According to rev-vdW-DF2, hexagonal Ag2Mg3Sr [#191] has a volume of 23.9 Å³ per atom. According to r2SCAN+rVV10, trigonal MoSeTe [#164] has a volume of 23.1 Å³ per atom. According to HSE06, tetragonal Cr2Sr2OSe2F2 [#139] (at p = 12 GPa) has a volume of 15.6 Å³ per atom. At the r2SCAN+SOC level, tetragonal Sn4AuIr [#123] shows a volume of 23.1 Å³ per atom. According to SevenNet-l3i5 (machine-learned potential), Zr6CoIn2 [P-62m] has a volume of 21.7 Å³ per atom. According to r2SCAN, monoclinic Mg3CaSe4 [#8] (-3.6% strain applied along the [010] axis) has a volume of 28.0 Å³ per atom. At the OFR2 level, cubic CuAu [#221] shows a volume of 14.3 Å³ per atom. Measurements on CuAu (P4/mmm) find a volume of 14.39 Å³/atom (diffraction). At the TM level, L12 TaRh3 [Pm-3m] (+1.2% uniaxial strain along [001]) shows a volume of 14.5 Å³ per atom. Measurements on unstrained TaRh3 (Pm-3m) find a volume of 14.38 Å³/atom (diffraction). According to MS-B86bl, SnPb2CGe2 [I-4m2] has a volume of 26.7 Å³ per atom. At the PET-OMAD-S (machine-learned potential) level, cubic SnCd3Se4 [#221] shows a volume of 23.2 Å³ per atom. At the r2SCAN level, monoclinic TaCa2N3 [#15] shows a volume of 15.3 Å³ per atom. According to HSE06, monoclinic CdPt2YCa [#5] has a volume of 22.0 Å³ per atom. According to PBEsol, orthorhombic Ni2Sc2Si [#71] (ε_biax = -0.75% in the (001) plane) has a volume of 14.9 Å³ per atom. At the r2SCAN level, tetragonal calcium tungstate (+1% strain applied along the [001] axis) shows a volume of 13.1 Å³ per atom. As measured, unstrained CaWO4 (I41/a) has a volume of 13.02 Å³/atom (298 K, diffraction). At the r2SCAN level, pyrochlore Lu2V2O7 [Fd-3m] (at 3 GPa) shows a volume of 10.9 Å³ per atom. According to Stillinger-Weber (force field), Cd5HgS2Te4 [P3m1] has a volume of 30.7 Å³ per atom.